Q: What does PET-OMat-S (machine-learned potential) give for PdCu4Al4Sn [Cm]?
A: The V/N is 15 Å3/atom.

Q: What does DFT-PBEsol give for Ge$_{2}$STe [Cm] (uniaxial strain ∥ [100]: +1.2%)?
A: The V/N is 23 Å3/atom.

When unstrained Cr2NiO4 (Fd-3m) is measured, the volume is 10.24 Å³/atom (302 K, diffraction).
Task: estimate the DFT-r2SCAN result for Cr$_{2}$NiO$_{4}$ [Fd-3m] (+3% isotropic strain within the (001) plane).
Answer: V/N 10 Å3/atom

Task: estimate the SevenNet-0 (machine-learned potential) result for MoTi$_{2}$Hf$_{2}$N$_{5}$ [R3m].
Answer: V/N 11 Å3/atom

Task: estimate the PET-OMAD-S (machine-learned potential) result for Zr$_{3}$Pb$_{2}$BaO$_{9}$ [Amm2] (uniaxial strain ∥ [100]: +3%).
Answer: V/N 15 Å3/atom

Task: estimate the SevenNet-0 (machine-learned potential) result for ZrNbBa$_{2}$O$_{6}$ [P4/mmm] (-1.5% isotropic strain within the (100) plane).
Answer: V/N 15 Å3/atom

When GeTe (Fm-3m) is measured, the volume is 27.27 Å³/atom (diffraction).
Q: What does DFT-r2SCAN give for cubic GeTe [Fm-3m]?
A: The V/N is 27 Å3/atom.

Task: estimate the DFT-PBEsol result for MoW$_{4}$ [R-3m].
Answer: V/N 16 Å3/atom